First-principles data

compound, space group, case, theory, remark, result, expt.
orthorhombic zirconium niobium oxide (ZrNbO₄), Pmc2₁, -, MACE-MPA-0 (machine-learned potential), -, "Hill shear modulus 59.24 GPa; Hill-averaged Young's modulus 155.9 GPa; Poisson's ratio from the Hill-averaged bulk and shear moduli 0.316; longitudinal sound speed in the polycrystalline material 6.117 km/s; speed of sound (shear waves, polycrystal) 3.172 km/s; Debye characteristic temperature from elastic data 466.1 K", -
cubic calcium silicide (CaSi), Fm3̄m, -, PBE+D3(BJ), -, heat of formation 0.21 eV per atom, "CaSi (Cmcm): formation enthalpy -99.21 kJ/mol (powder, 298 K, Knudsen effusion mass spectrometry and microbalance)"
cubic intermetallic GaNi₂Al, Fm3̄m, -, PET-OMat-S (machine-learned potential), without LO-TO splitting, maximum zone-center phonon frequency (no LO-TO splitting) 296 cm⁻¹, -
orthorhombic WReS₂Te₂, Pmn2₁, -, LAK, doubtful: it includes the strain energy of another functional's geometry, heat of formation -0.26 eV per atom, -
monoclinic KNaH₂Te₂, Pm, uniaxial strain ∥ [010]: +2.4%, DFT-PBE, -, conduction-band effective mass 0.32 m₀, -
Na2O, Pnma, "+3% uniaxial strain along [100], other dimensions held", DFT-PBE, -, computed electronic band gap 1.69 eV, -
NiAs-type CrTe, -, NSP calculation, DFT-r2SCAN, -, volume 18.5 Å³ per atom, CrTe (P63/mmc): volume 21.31 Å³/atom (diffraction)
tetragonal intermetallic RuIn₃, P4₂/mnm, uniaxial strain ∥ [001]: +1.5%, PET-OMAD-S (machine-learned potential), -, volume 22.1 Å³ per atom, -